Calculated properties

[HSE06] Bi2OS2 (space group C2/m): calculated band gap = 2.02 eV; vs experimental value: Bi2OS2 (tetragonal layered, CeOBiS2 type, P4/nmm): band gap = 0.99 eV (powder, diffuse reflectance)
[HSE06 with spin-orbit coupling] SiS (space group Cmc21): calculated band gap = 0.83 eV
[HSE06] Cd2MnTe3 (space group Imm2): calculated band gap = 2.08 eV
[r2SCAN] Fe4O5 (space group Cmcm): calculated band gap = 0.00 eV
[HSE06+D3] CaBi2O4 (space group C2/m): calculated band gap = 2.88 eV
[TASK] Ga2GeTe (space group I-42d): calculated band gap = 1.21 eV
[HSEsol] Al2SnO4 (space group Ama2): calculated band gap = 4.60 eV
[HSE06] zircon ScVO4: calculated band gap = 4.17 eV; vs experimental value: optical gap = 3.49 eV (77 K, lowest band of the luminescence excitation spectrum)
[TASK] BaCu2GeS4 (space group P3121): calculated band gap = 1.85 eV; vs experimental value: band gap = 2.47 eV (powder)
[DD-r²SCANH with spin-orbit coupling] Cu2CdSiTeS3 (space group Pmn21): calculated band gap = 1.81 eV
[HSE06] YSbSe3 (space group R3m): calculated band gap = 1.32 eV
[HSE06] chalcopyrite BeSnAs2: calculated band gap = 1.34 eV